First-principles data

PdSn4 in Ccce, +3% uniaxial strain along [100], other dimensions held; r2SCAN meta-GGA (remark: doubtful); density of states within about 0.2 eV of the Fermi energy: 0.389 states/eV per atom
Ir3Ni2Cu in P3m1; RPA@PBEsol (remark: doubtful: it includes the strain energy of another functional's geometry); heat of formation: 0.08 eV per atom
4H-GeC, -1.5% axial strain in the [0001] direction; LMBJ; calculated band gap Eg: 2.88 eV
ordered K0.5Na0.5CuS in Pnnm; DFT (PBEsol) (remark: doubtful: it relaxed to a cell whose proportions differ from the given one's by over 8%); total energy with respect to the Imm2-ordered phase: -0.680 meV per atom
ordered Cd0.5Hg0.5Se0.5Te0.5 in Pmm2; HSEsol; calculated band gap Eg: 0.43 eV
Pb3CdS2Se2 in R3m, biaxially strained by -0.75% in the (11-20) plane; r2SCAN meta-GGA (remark: doubtful); electron band mass: 0.18 m_e
Zr4SnC2Se in P-6m2; r2SCAN meta-GGA; lattice parameter a: 3.430 Å; unit-cell edge length c: 13.61 Å; ρ_calc: 7.027 g cm⁻³; mean nearest-neighbour (NN) spacing: 2.483 Å; smallest first-neighbour distance of zirconium: 2.327 Å; distance from Zr to its farthest first-shell neighbor: 2.328 Å
Ba2ScSe4 in I4/mmm; SevenNet-l3i5 (machine-learned potential); second-order elastic constant C44: 6.86 GPa; Poisson's ratio (Voigt–Reuss–Hill average): 0.361; speed of sound (longitudinal, polycrystalline): 3.342 km/s; transverse wave speed cT in a polycrystalline solid: 1.558 km/s; Debye temperature from elastic wave velocities: 164.7 K
Cs2GeClBr3 in Immm, biaxially strained by -3% in the (001) plane, cell otherwise fixed; DFT (PBEsol); calculated band gap Eg: 0.90 eV
AlB2-type TaB2 in P6/mmm; DFT (PBEsol) (remark: without LO-TO splitting); highest-frequency Γ mode without LO–TO splitting: 825 cm⁻¹
Gd2MoO6 in I-42m, at 4 GPa; DFT (PBEsol); maximum site-projected spin moment: 6.780 μB
ordered Sr0.8Ba0.2S in I4/mmm; PET-OMat-S (machine-learned potential); minimum optical phonon frequency ω_min at the Γ point (imaginary modes negative): 46.82 cm⁻¹
Hf3GeC2 in P6_3/mmc; DFT (PBEsol); average volume per atom: 14.4 Å³ per atom
Nb4AlSn in I422; r2SCAN meta-GGA; ρ_calc: 7.713 g cm⁻³; mean nearest-neighbour (NN) spacing: 2.695 Å; lattice parameter a: 6.397 Å; unit-cell edge length c: 5.443 Å; Nb-site bond length averaged over the 5 nearest neighbours: 2.773 Å
Ba2In2O5 in Ima2; r2SCAN+D3(BJ); calculated band gap Eg: 1.39 eV; vs experiment: optical gap 2.94 eV (at an unstated temperature, by diffuse reflectance spectroscopy, on a polycrystal)
CeCuO3 in R-3c; r2SCAN meta-GGA; density of states within about 0.2 eV of the Fermi energy: 0.554 states/eV per atom